| Crystal | Symmetry | System | measured | Method | Remark | IP [eV] |
|---|---|---|---|---|---|---|
| 3R-tungsten(IV) sulfide | R3m | 2D form, 2 layers | WS2 (R3m): ionisation energy 5.74 eV (film, 1 layer) | DFT-HSE06 | doubtful | 5.6 |
| sodium magnesium arsenide (NaMgAs) | P4/nmm | (001) slab, 7.2 Å film | - | HSE03 | - | 3.2 |